First-principles data

Crystal	Symmetry	System	Method	Remark	Result	experiment
YSc2AlN4	R-3m	-0.8% biaxial strain in the (10-10) plane	HSE06	-	volume 11.2 Å³ per atom	-
Sn₂GeSi₇	R3m	-	PBEsol	-	lattice constant a 4.008 Å; lattice constant c 49.31 Å; density 3.679 g/cm³; mean distance to the nearest neighbour 2.407 Å	-
MgCu2Sn	Fm-3m	-	PET-OMAD-S (machine-learned potential)	without LO-TO splitting	top optical phonon 235 cm⁻¹	-
hexagonal-diamond Ge	P63/mmc	-1% uniaxial strain along [1-100]	GFN1-xTB (tight binding)	without LO-TO splitting	top optical phonon 236 cm⁻¹	unstrained Ge (4-layer polytype, P63/mmc): highest zone-centre phonon = 299 cm⁻¹ (powder, Raman)